Computed values

At the B3LYP level, EuIG garnet shows a computed E_g (direct) of 2.78 eV.
At the G0W0@r2SCAN level, chalcopyrite silver aluminum disulfide in I-42d (on the r2SCAN structure) shows a computed E_g (direct) of 3.50 eV. Experiment gives it a band gap of 3.13 eV (single crystal, room-temperature gap).
According to rVV10, Cs2SnP2Se6 in P21/c has a computed E_g (direct) of 1.47 eV. Experimentally, it has a band gap of 2.06 eV (monoclinic).
According to r²SCAN, SrHI3O9 in P21/c has a computed E_g (direct) of 3.70 eV.
According to r2SCANh, CdI6Tl4 in P4/mnc (on the r2SCAN+rVV10 structure) has a computed E_g (direct) of 2.82 eV. Measurements on it find a band gap of 2.8 eV (direct).
At the rVV10 level, Cl3CsIn in I4/m shows a computed E_g (direct) of 1.75 eV. Experiment gives it an optical gap of 3.0 eV (charge-ordered distorted double perovskite, 300 K, optical absorbance).
At the HSEsol level, K2Te (dipotassium telluride) in Fm-3m shows a computed E_g (direct) of 2.99 eV.
At the G0W0@PBE level, cubic Y2O3 in Ia-3 (on the r2SCAN structure) shows a computed E_g (direct) of 5.99 eV. Experiment gives Y2O3 (Ia-3) a band gap of 5.6 eV (approximate).
According to r2SCAN, corrected for spin-orbit coupling, FO5PbSeV in Pbca has a computed E_g (direct) of 2.98 eV.
According to SCAN, CaB3O3(OH)5·4H2O in P21/c (remark: it relaxed far from the starting structure) has a computed E_g (direct) of 5.77 eV.
According to HSEsol, tetragonal scheelite bismuth orthovanadate has a computed E_g (direct) of 3.38 eV.
At the HSE06 level, BaCuFTe in P4/nmm shows a computed E_g (direct) of 2.01 eV. Experiment gives it a band gap of 2.3 eV (298 K, bulk sample).